Computed values

r2SCAN gives monoclinic yttrium oxycarbonate [Cm, monoclinic] a volume of 12 Å³/atom.

VASP (PBEsol with hybrid band edges) gives AlAs grown at 700 °C with anion share 0.5, incorporating 45% GaAs and 10^18.5 beryllium atoms per cm³ a log10 of the holes per cm³ of 18.29, an acceptor level of 0.0470 eV and a supersaturation of -0.166 eV.

r2SCAN+U predicts that orthorhombic copper dichromate [Cmcm, orthorhombic] has a density of 2.97 g/cm³ and an energy above competing phases of 14 meV/atom.

PBE gives cubic intermetallic PtZn [Pm-3m, cubic] a volume of 15 Å³/atom. In the lab, PtZn (P4/mmm) shows a volume of 14.40 Å³/atom (diffraction).

G0W0 from r2SCAN predicts that Li2O [Fm-3m] (start: r²SCAN) has a least direct gap by G0W0 from r2SCAN of 8.72 eV and an excess of the least direct gap over the band gap by G0W0 from r2SCAN of 0.52 eV.

PET-MAD (on structures that it relaxed, not DFT) predicts that a (102) slab of tetragonal LiLaSb2 (lithium lanthanum antimonide) [P4/nmm, tetragonal] has a barrier to splitting gaseous NH3 by a learned potential, which relaxed the structures of 0.00 eV and a barrier to splitting adsorbed NH3 by a learned potential, which relaxed the structures of 0.84 eV.

r2SCAN gives hexagonal intermetallic EuCo2Al9 [P6/mmm, hexagonal] a magnetic moment of 0.6 μB/atom.

PBE predicts that tetragonal LaFeSi (lanthanum iron silicide) [P4/nmm, tetragonal] (spin-unpolarized) has a volume of 20 Å³/atom.

HSE06 predicts that monoclinic yttrium oxysulfate [C2/c, monoclinic] has a computed least direct gap of 7.05 eV.

PBE gives a surface with NC–Si(O)(O)–S–Si–H dimers at a strain of +0.5% a strain and crowding energy of 0.95 eV per dimer and an ionisation energy of 6.82 eV.

r2SCAN gives tetragonal intermetallic Sm2Cu3Sn6 [I4mm, tetragonal] a volume of 23 Å³/atom.

r2SCAN+rVV10 predicts that sulfur incorporated on the chlorine sublattice in orthorhombic cesium lead chloride [Pnma, orthorhombic] has a defect's Huang-Rhys factor of 56.0 and a room-temperature width of the emission band of 0.52 eV.

PBE-D3 gives N2 on NaF(001) a distance from the site of 2.69 Å and a shift of the vacuum level of -0.031 eV.

PBE predicts that tetragonal Cs4LiSiO4 [I-4, tetragonal] has a density of 2.25 g/cm³, an energy above competing phases of 2 meV/atom, a cohesive energy of 3.99 eV/atom and a states at Fermi level of 0.18 per eV per atom.

r2SCAN gives Ba2NdCu3O6 [P4/mmm] (remark: 4f moments left out) a largest atomic moment of 0.50 μB, a magnetisation of 0.00 T, a size of the spin polarisation at Fermi level of 0.0 % and a lead of parallel spins over the best other order of -61 meV per magnetic atom. In the lab, Ba2NdCu3O6 (P4/mmm) shows an ordered moment of 0.76 μB (for Nd, along c, 0 K).

r2SCAN predicts that hexagonal intermetallic Hf2PdPt5 [P-62m, hexagonal] has a formation energy of -1.1 eV/atom.